First-principles data

* Li3N (space group P6/mmm): r2SCAN density 1.33 g/cm³, cohesive energy 2.83 eV/atom; vs observed: density 1.28 g/cm³
* Ni7Ga (space group Fm-3m): PBE volume 11.2 Å³/atom
* Cs6FeMo2O10 (space group P-1): r2SCAN+U net moment 0.00 μB/atom
* SrTiN2 (space group P4/nmm): r2SCAN electronic permittivity by r2SCAN 7.22
* CrBrCl (space group Pmn2_1): r2SCAN+rVV10 volume 24.2 Å³/atom
* TcO(SO4)·H2O (space group P-1): r2SCAN cohesive energy 4.42 eV/atom
* FeS (space group Pnma): r2SCAN volume 19.2 Å³/atom; vs observed: FeS (P-62c): volume 15.08 Å³/atom (294 K, diffraction)
* antiperovskite rubidium auride oxide: r2SCAN net moment 0.00 μB/atom
* AgHgF8 (space group P-1): PBE density 4.31 g/cm³, energy above competing phases 6 meV/atom, cohesive energy 2.04 eV/atom, states at Fermi level 0.80 per eV per atom
* CsGaS3 (space group P2_1/c): r2SCAN+rVV10 net moment 0.00 μB/atom
* IrPS (space group P2_13), start: r²SCAN: GW (G0W0 from r2SCAN) calculated band gap 2.50 eV
* nickel metavanadate (NiV2O6) (space group C2/m): r2SCAN+U energy of formation -2.10 eV/atom
* Li7BaCd2 (space group P6/mmm): r2SCAN density 2.79 g/cm³, energy above competing phases 23 meV/atom, cohesive energy 1.64 eV/atom, states at Fermi level 0.50 per eV per atom
* Cr2Nb4O13 (space group C2/m): r2SCAN+U energy of formation -2.83 eV/atom
* Sc3IrC (space group Pm-3m): PBE net moment 0.00 μB/atom
* (C4H8O2)(C2Cl2) (space group C2/m): r2SCAN+D4 volume 11.4 Å³/atom
* chalcopyrite lithium gallium telluride: an optimally tuned hybrid (PBE-based) tuned share of exact exchange at short range 35.0 %, spread of the Wannier function that it's tuned on 2.89 Å²
* Sc4Rh7Ge6 (space group Im-3m), compare: mixture: LDA volume in LDA 15.08 Å³ per atom, formation energy in LDA -0.991 eV per atom
* Ba2Cu2H5Br (space group P6_3/mmc): r2SCAN+rVV10 volume 18.3 Å³/atom
* LiSrGaAs2 (space group P3m1): r2SCAN density 4.55 g/cm³, cohesive energy 3.30 eV/atom, states at Fermi level 0.016 per eV per atom
* ordered Cs0.5Li0.5Au (space group I-4m2): PBE volume 31.2 Å³/atom
* RbBiSnSe3 (space group R3m): r2SCAN+rVV10 energy of formation -0.74 eV/atom
* (H3O)Cl3·H2O (space group Cm): r2SCAN net moment 0.00 μB/atom
* K2HfSe3 (space group Cmc2_1): PBE volume 33.4 Å³/atom
* Ca2VO4 (space group I4/mmm): r2SCAN (remark: the magnetic order is undecided) net moment 0.00 μB/atom
* silver(I) fluorosulfate (AgSO3F) (space group P2_1): r2SCAN energy of formation -1.27 eV/atom
* vanadium(V) oxide (V2O5) (space group Fdd2): HSE06 calculated least direct gap 4.35 eV; vs observed: V2O5 (Pmmn): smallest direct gap 2.3 eV (powder, diffuse reflectance)
* K3Fe2Cl9 (space group C2), transition: Néel: r2SCAN linear response Curie-Weiss temperature by linear response -336 K, magnon bandwidth by linear response 26 meV, magnon speed by linear response 11.3 km/s
* hafnium tungstate (HfW2O8) (space group P2/c): r2SCANh energy of formation -2.65 eV/atom
* Ho2NiPt7 (space group P4/mmm): r2SCAN (remark: 4f moments left out; the magnetic order is undecided) largest atomic moment 1.25 μB, magnetisation 0.00 T, size of the spin polarisation at Fermi level 0.0 %, lead of parallel spins over the best other order -5 meV per magnetic atom
* Pb2NiTeO6 (space group C2/m): r2SCAN energy of formation -1.20 eV/atom
* CeCd2F8 (space group I-42m): r2SCAN energy of formation -3.15 eV/atom